Simulation summary

Q: What does SevenNet-l3i5+D3(BJ) (machine-learned potential) give for Sc₂YAlO₆ in P6̄m2, #187?
A: The volume is 12.4 Å³/atom.

Q: What does GW (G0W0 from PBE) give for hafnium germanate in Cmmm, #65?
A: The computed smallest direct gap is 3.368 eV.

Q: What does HSE give for SrTi₃O₆ in P4/mmm, #123?
A: The largest spin moment on one atom is 1.665 μB.

Task: estimate the HSE06@PBE result for ordered Zr₀.₇₅Hf₀.₂₅O₂ in P4/mmm, #123 (at a pressure of 1.5 GPa).
Answer: computed band gap 5.39 eV

Task: estimate the PBEsol+D3(BJ) result for Heusler LiAg₂Sn in Fm3̄m, #225 (remark: doubtful: it includes the strain energy of another functional's geometry).
Answer: formation energy -0.25 eV/atom

Q: What does GGA-PBEsol give for TiRuO₄ in P2₁/c, #14 (at a pressure of 10 GPa)?
A: The lattice constant a is 4.785 Å, the lattice constant b is 4.777 Å, the lattice constant c is 4.819 Å, the density is 6.420 g/cm³, the mean distance to the nearest neighbour is 1.945 Å and the shortest distance from Ti to its first shell of neighbours is 1.945 Å.

Task: estimate the TPSS result for Ag2CuSn in Pmm2 (-0.5% uniaxial strain along [001]).
Answer: density of states within about 0.2 eV of the Fermi level 0.265 states/eV per atom

Task: estimate the GGA-PBEsol result for Ga2AsSb in Pmc21 (+2% uniaxial strain along [100]).
Answer: computed band gap 0.00 eV
In experiments on unstrained GaAs0.5Sb0.5 (alloy, F-43m), the band gap is 0.81 eV.

Task: estimate the PBE0@PBE result for RbBe₂BO₃F₂ in R32, #155.
Answer: computed band gap 8.70 eV
Experiment gives it an optical gap of 8.18 eV (UV absorption edge).

Task: estimate the LDA result for YHfCu₂Si₄ in P4mm, #99 (remark: doubtful: it includes the strain energy of another functional's geometry).
Answer: formation energy -0.51 eV/atom

Q: What does r²SCAN give for Ba₂SrTi₃O₉ in Amm2, #38 (under uniaxial strain of -2.25% in the [100] direction)?
A: The longest distance from Sr to its first shell of neighbours is 3.044 Å and the mean transverse strain is 0.975 %.

Task: estimate the MACE-MPA-0 (machine-learned potential) result for α-quartz germanium dioxide.
Answer: energy relative to the rutile structure -6.74 meV/atom

Q: What does SevenNet-0 (machine-learned potential) give for Ga2NP in P3m1?
A: The volume is 16.8 Å³/atom.

Task: estimate the LDA result for In₂GaAlO₆ in R3, #146 (+1% isotropic strain within the (112̄0) plane).
Answer: computed smallest direct gap 2.091 eV

Task: estimate the GGA-PBEsol result for RuCo in R3̄m, #166 (remark: not the ground state).
Answer: density of states within about 0.2 eV of the Fermi level 1.394 states/eV per atom and mean Fermi velocity 4.039 10⁵ m/s

Task: estimate the GGA-PBEsol result for cubic CsPbCl3 in Pm-3m (-0.8% biaxial strain in the (111) plane).
Answer: energy relative to the unstrained cell 0.378 meV/atom and mean in-plane stress, positive in tension -0.180 GPa

Task: estimate the PET-OMat-S (machine-learned potential) result for CeCu₃GaAl in P2/m, #10.
Answer: volume 16.3 Å³/atom

Q: What does LDA give for ordered Ge₁.₅Si₁.₅N₄ in Pm, #6?
A: The computed smallest direct gap is 3.635 eV.

Q: What does vdW-DF give for a nanosheet of iridium oxide (+2% in-plane biaxial strain)?
A: The density of states within about 0.2 eV of the Fermi level is 0.963 states/eV per atom and the mean in-plane stress, positive in tension is 3.529 N/m.

Q: What does GGA-PBE give for Hf₂Zr₂C₃N in R3m, #160 (under uniaxial strain of +0.75% in the [0001] direction)?
A: The mean transverse strain is -0.148 %.

Q: What does GGA-PBEsol give for Ta₅CN₄ in R3̄m, #166 (at a pressure of 3 GPa)?
A: The volume is 10.5 Å³/atom.

Task: estimate the GGA-PBEsol result for a nanosheet of molybdenum ditelluride (-1% in-plane biaxial strain).
Answer: energy relative to the unstrained cell 2.791 meV/atom and mean in-plane stress, positive in tension -1.167 N/m

Q: What does r²SCAN give for BaTiV2O8 in I-4m2 (remark: doubtful: it includes the strain energy of another functional's geometry)?
A: The formation energy is -2.59 eV/atom.

Q: What does PET-MAD-S 1.6+D3(BJ) (machine-learned potential) give for ordered Ge₀.₂Si₀.₈C in I4̄, #82 (uniaxial strain ∥ [110]: -3%, transverse dimensions constant)?
A: The energy relative to the unstrained cell is 13.23 meV/atom and the uniaxial stress, positive in tension is -13.77 GPa.

Q: What does GGA-PBE give for bismuth antimonide in P6₃/mmc, #194?
A: The density is 8.269 g/cm³, the mean distance to the nearest neighbour is 3.219 Å, the lattice constant a is 4.427 Å, the lattice constant c is 7.826 Å and the shortest distance from Bi to another atom is 3.219 Å.
When BiSb (R-3m) is measured, the density is 8.392 g/cm³ (284.15 K, specific gravity of Bi-Sb alloy).

Task: estimate the GGA-PBE result for Sc₂Al₃BN₆ in P3m1, #156.
Answer: hole mass (harmonic mean over directions) 1.397 m_e

Q: What does non-SCC DFTB (tight binding) give for ideal β-cristobalite silica (under uniaxial strain of +2.4% in the [111] direction)?
A: The energy relative to the unstrained cell is 6.145 meV/atom and the uniaxial stress, positive in tension is 5.101 GPa.

Q: What does rVV10 give for TaWMoS₆ in P3m1, #156 (-0.75% isotropic strain within the (0001) plane)?
A: The density of states within about 0.2 eV of the Fermi level is 0.276 states/eV per atom, the energy relative to the unstrained cell is 1.670 meV/atom and the mean in-plane stress, positive in tension is -1.955 GPa.

Q: What does GFN1-xTB (tight binding) give for rocksalt gallium nitride?
A: The volume is 11.0 Å³/atom.
Experiment gives GaN (P63mc) a volume of 11.52 Å³/atom (diffraction).

Task: estimate the r2SCAN+D3(BJ) result for Al3As2Sb in P3m1 (-1.5% uniaxial strain along [0001]).
Answer: volume 24.5 Å³/atom

Task: estimate the MACE-MPA-0+D3(BJ) (machine-learned potential) result for GaAl2As2Sb in Imm2 (remark: without LO-TO splitting).
Answer: highest zone-center phonon 340 cm-1

Q: What does GGA-PBE give for MnFeCoNi in P2/m, #10 (-2.25% isotropic strain within the (001) plane)?
A: The longest distance from Mn to its first shell of neighbours is 2.502 Å and the strain normal to the (001) plane is 0.618 %.